First-principles data

Q: What does r²SCAN give for ZnPtO3 in R-3?
A: The average volume per atom is 10.8 Å³ per atom.

Task: estimate the GGA-PBE result for monoclinic BLa2O6Sb in No. 6.
Answer: average volume per atom 14.6 Å³ per atom

Q: What does GGA-PBE give for tetragonal KBiF4 (potassium bismuth fluoride) in No. 141?
A: The average volume per atom is 16.9 Å³ per atom.

Task: estimate the r²SCAN result for tetragonal NiP4Si3 in No. 121.
Answer: average volume per atom 17.3 Å³ per atom
Experimentally, NiP4Si3 (I-42m) has a volume of 17.22 Å³/atom (diffraction).